Calculated properties

Within LDA (VWN), the intermetallic Fe2CoNi2(0001) surface (R-3m, rhombohedral) (10.1 Å thick) is found to have a density of states within about 0.2 eV of the Fermi energy of 1.255 states/eV per atom, a spin polarisation near the Fermi level of -54.21 % and a maximum local spin moment of 2.429 μ_B. The Ge(Al) defect (6-fold site) in sillimanite (Al2SiO5) (Pnma, orthorhombic) (1/8 substitution) was studied in mBJ, where its calculated largest energy gap near the Fermi level equals 3.746 eV and its calculated ε(lowest unoccupied) − ε(highest occupied) equals 0.524 eV. In the lab, undoped Al2SiO5 (Pnma) shows a band gap of 9.1 eV (single crystal, XPS valence edge plus core-level electron energy loss onset). The Al(Sn) defect in ζ-Cu10Sn3 (P63/m, hexagonal) (1/6 substitution) was studied in HSE (remark: doubtful), where its ΔE_sub equals -0.51 eV. Within HSE12s, the (001) surface of ZrTiSi (I4/mmm) (7.3 Å film) is found to have a work function Φ of 3.22 eV. Ti substituting for Fe in FeSn2 (I4/mcm) (25% Ti) was studied in PBEsol+DMFT (remark: not the ground state), where its largest persistent d-electron local moment in the paramagnet equals 1.944 μ_B and its maximum equal-time d-shell moment equals 2.326 μ_B. The neutral Va(C) defect in HgC4N2H4Br2 (C2/m, monoclinic) (supercell of 26 atoms) was studied in r²SCAN+D3(BJ) (remark: doubtful: the cell's symmetry or starting geometry may have kept it from a lower structure), where its net magnetic moment of the simulation cell (spin only) equals 2 μ_B. A (101) thin film of Mg2Pt4Pd2B (magnesium platinum palladium boride) (slab thickness ca. 9 Å, Miller indices {111} in the underlying cubic lattice, Ag substitution at the outermost Mg positions) was studied in PBEsol+DMFT, where its largest persistent d-electron local moment in the paramagnet equals 0.013 μ_B, its maximum equal-time d-shell moment equals 0.680 μ_B and its quasiparticle mass enhancement factor m*/mb equals 1.005. Within GGA-PBEsol, the Pd(Rh) defect (next to 2 Cu, 6 Mg and 6 Rh) in intermetallic Mg5Rh6Cu (C2/m, monoclinic) (1/12 substitution) is found to have a ΔE_sub of -0.77 eV. Rb5RaK4Cu2Sb4 (Cm, monoclinic) (middle pair) was studied in r²SCAN (remark: doubtful: the moment doesn't fit the electron count, so bands are partly filled on this k-mesh), where its net magnetic moment of the simulation cell (spin only) equals 1.415 μ_B and its maximum local spin moment equals 0.054 μ_B. Mn substituting for Sn in 2H-SnS2 (P-3m1) (1 in 9) was studied in LDA (remark: doubtful: it includes the strain energy of another functional's geometry), where its ΔE_sub equals 0.10 eV. The (110) face of Ga2Al3N5 (gallium aluminum nitride) (I4/mmm, tetragonal) (8.2 Å thick) was studied in GGA-PBEsol, where its surface formation energy equals 1.29 J m-2. the intermetallic IrNi4Zn5(110) surface (P4/mmm, tetragonal) (4.1 Å thick) was studied in GGA-PBEsol, where its surface formation energy equals 1.71 J m-2. Within r²SCAN, the intermetallic SrZn3(100) surface (Pmmn, orthorhombic) (10.7 Å thick) is found to have a density of states within about 0.2 eV of the Fermi energy of 0.472 states/eV per atom. The (010) face of CaNi2P4 (calcium nickel phosphide) (Fddd, orthorhombic) (6.9 Å thick) was studied in WC, where its work function Φ equals 3.67 eV. The (001) face of HgS (mercury sulfide) (Pmmn, orthorhombic) (12.4 Å thick) was studied in r²SCAN, where its work function Φ equals 5.38 eV. the intermetallic CoPd3(11-20) surface (R-3m, rhombohedral) (5.4 Å thick) was studied in GGA-PBEsol, where its calculated band-gap energy equals 0.00 eV. The neutral Va(O) defect (site 2 of 2) in YLuSc2O6 (yttrium lutetium scandium oxide) (R3, rhombohedral) (40-atom supercell, elemental reference states) was studied in HSE (remark: doubtful: it includes the strain energy of another functional's geometry), where its defect formation enthalpy ΔHf equals 6.85 eV. Within r²SCAN, the Er(Ca) defect in K2NiF4-type Ca2SiO4 (I4/mmm, tetragonal) (1/10 substitution) is found to have a net magnetic moment of the simulation cell (spin only) of 2.094 μ_B and a maximum local spin moment of 2.329 μ_B. The Ga(Al) defect (site 2 of 4) in intermetallic ScHf3Al8 (Cm, monoclinic) (1/24 substitution) was studied in GGA-PBEsol, where its ΔE_sub equals -0.06 eV. Ta2Ni2GeSi (Pmc21, orthorhombic) was studied in MS-B86bl, where its density of states within about 0.4 eV of the Fermi energy equals 0.551 states/eV per atom. Within r²SCAN, the (010) surface of RbSb (P21/c) (7.2 Å film) is found to have an ionization potential of 2.94 eV. Within r²SCAN, the Se(S) defect (site 1 of 3) in K2Sn2S5 (potassium tin sulfide) (C2/c, monoclinic) (1/20 substitution) is found to have a unit-cell parameter a of 11.14 angstrom, a unit cell dimension b of 7.836 angstrom, a cell parameter along the c axis of 11.71 angstrom, a mean dopant–neighbour distance over the 2 closest atoms of 2.610 angstrom and a relative change in volume per atom of 0.575 %. Within GGA-PBEsol, the Er(W) defect in β-WSi2 (1/9 substitution) (remark: doubtful) is found to have a net magnetic moment of the simulation cell (spin only) of 2.491 μ_B and a maximum local spin moment of 2.571 μ_B. Within GGA-PBEsol, V substituting for Ti in Ag3TiF7 (R3m) (1 in 4) is found to have a ΔE_sub of 3.07 eV. the intermetallic CoPtNi3Al3(110) surface (P4mm, tetragonal) (10.0 Å thick) was studied in LDA, where its work function Φ equals 5.00 eV. The neutral Zn(Al) defect (6-fold site) in intermetallic Y3Zn2Al7 (R-3m, rhombohedral) (48-atom supercell, elemental reference states) was studied in r²SCAN, where its defect formation enthalpy ΔHf equals -0.02 eV. The neutral Ti(Pt) defect (next to 2 Pt, 8 Si and 4 W) in TiWPt2Si4 (titanium tungsten platinum silicide) (P4/mmm, tetragonal) (supercell of 32 atoms) was studied in GGA-PBEsol, where its density of states within about 0.4 eV of the Fermi energy equals 0.581 states/eV per atom. CrCoTe2Br2 (P-1, triclinic) was studied in optB88-vdW, where its net magnetic moment μ equals 0.50 Bohr magnetons per atom. LaSnSe (lanthanum tin selenide) (I4/mmm, tetragonal) was studied in mBEEF (remark: doubtful: it includes the strain energy of another functional's geometry), where its formation energy from the elements equals -1.45 eV atom⁻¹. Within HISS, Rh3Ga4 (R-3m) is found to have a density of states within about 0.4 eV of the Fermi energy of 0.339 states/eV per atom. K2VBr6 (potassium vanadium bromide) (C2/m, monoclinic) was studied in r²SCAN+D3(BJ)-ATM, where its mean atomic volume equals 29.8 Å^3/atom. Within r²SCAN+rVV10, an ultrathin sheet of 1T-CrTe2 (1L) is found to have a work function Φ of 5.55 eV.